Simulation summary

crystal, space group, case, theory, remark, highest zone-center phonon frequency [cm⁻¹], experiment
Al2AsSb, "R3m, No. 160", (0001) in-plane biaxial strain of -0.75%, PBE+D3(BJ), without LO-TO splitting, 365, -
Li2AgAl intermetallic, "Fm-3m, No. 225", lattice fixed to that of Li2AgSn, PET-MAD-S 1.6 (machine-learned potential), without LO-TO splitting, 345, -
B20 CoSi, -, -, DFT (PBE), without LO-TO splitting, 424, "highest zone-centre phonon 423.4 cm⁻¹ (B20 cubic, single crystal, 40 K, inelastic neutron scattering)"
Li2CuN (lithium copper nitride), "P3m1, No. 156", -, PET-MAD-S 1.6 (machine-learned potential), without LO-TO splitting, 726, -
Ti3Sn intermetallic, "Pm-3m, No. 221", -, MACE-MPA-0 (machine-learned potential), without LO-TO splitting, 187, -
HfGeSiS6, "P2, No. 3", -, MACE-MPA-0 (machine-learned potential), without LO-TO splitting, 506, -
As2Se3, "C2/m, No. 12", "+2% equibiaxial strain in (100), other strain components zero", PBE+D3(BJ), without LO-TO splitting, 237, -
NaBeSb (sodium beryllium antimonide), "P63/mmc, No. 194", "-2.4% equibiaxial strain in (0001), other strain components zero", r2SCAN meta-GGA, without LO-TO splitting, 588, -
Ge5Si3, "P3m1, No. 156", "+3.6% [1-100] uniaxial strain, lateral dimensions fixed", PET-MAD-S 1.6 (machine-learned potential), without LO-TO splitting, 463, -
SnSi3Ge4, "P-43m, No. 215", -, GFN1-xTB (tight binding), without LO-TO splitting, 335, -
MnPdPtNi, Pmmm, -, MACE-MPA-0 (machine-learned potential), without LO-TO splitting, 216, -
β-Si3N4, P63/m, +0.75% uniaxial strain along [0001], non-SCC DFTB (tight binding), without LO-TO splitting, 1139, "unstrained Si3N4 (beta, P63/m): highest zone-centre phonon 1045 cm⁻¹ (ceramic, 300 K, micro-Raman)"
In2Al3P2As3, R3m, at 2 GPa, DFT (PBEsol), without LO-TO splitting, 436, -
ZrPtS4 (zirconium platinum sulfide), "P2/m, No. 10", -, PBE+D3(BJ), without LO-TO splitting, 341, -
TaOs2Al intermetallic, "Fm-3m, No. 225", -, DFT-LDA, without LO-TO splitting, 308, -
HfZr3S8 (hafnium zirconium sulfide), "C222, No. 21", -, MACE-MPA-0 (machine-learned potential), without LO-TO splitting, 355, -
P2O3, "Fd-3m, No. 227", -, rev-vdW-DF2, without LO-TO splitting, 859, -
Ba2ZnWO6, Fm-3m, "+2.4% uniaxial strain along [110], other dimensions held", DFT (PBEsol), without LO-TO splitting, 791, "unstrained Ba2ZnWO6 (Fm-3m): highest zone-centre phonon 822 cm⁻¹ (powder, Raman)"
BiRuO3 (bismuth ruthenium oxide), "R3c, No. 161", -, SevenNet-l3i5 (machine-learned potential), without LO-TO splitting, 548, -
BaSrHf2O6, Amm2, -, MACE-MPA-0 (machine-learned potential), without LO-TO splitting, 705, -
SnTiSi2O8, "Immm, No. 71", -, DFT (PBEsol), without LO-TO splitting, 838, -
Na2ZnSe2 (sodium zinc selenide), "Ibam, No. 72", -, DFT (PBEsol), without LO-TO splitting, 234, -
TiMoIrAg intermetallic, "Pmm2, No. 25", -, DFT (PBE), without LO-TO splitting, 256, -
CdZnGa4O8, F-43m, -, DFT (PBEsol), without LO-TO splitting, 737, -
HfN (hafnium nitride), "P63/mmc, No. 194", -, r2SCAN meta-GGA, without LO-TO splitting, 656, -
Cd2ZnI6 (cadmium zinc iodide), "P-3m1, No. 164", -, PBE+D3(BJ), without LO-TO splitting, 162, -
In2NSb, "P-4m2, No. 115", -, PET-MAD-S 1.6 (machine-learned potential), without LO-TO splitting, 404, -
Sr2HfTiO6 (strontium hafnium titanium oxide), "I4/m, No. 87", -, DFT-LDA, without LO-TO splitting, 839, -
Tl2LiBiCl6 (thallium lithium bismuth chloride), "P4/mmm, No. 123", -, DFT (PBEsol), without LO-TO splitting, 258, -
MgCu2-type Al2Sc, -, (001) in-plane biaxial strain of +3%, r2SCAN meta-GGA, without LO-TO splitting, 439, -
MoMnHgAl9 intermetallic, "P-6m2, No. 187", -, MACE-MPA-0 (machine-learned potential), without LO-TO splitting, 306, -
Hf2TaMoSi4 (hafnium tantalum molybdenum silicide), "Pmm2, No. 25", -, SevenNet-l3i5 (machine-learned potential), doubtful: it relaxed to a cell whose proportions differ from the given one's by over 8%; without LO-TO splitting, 400, -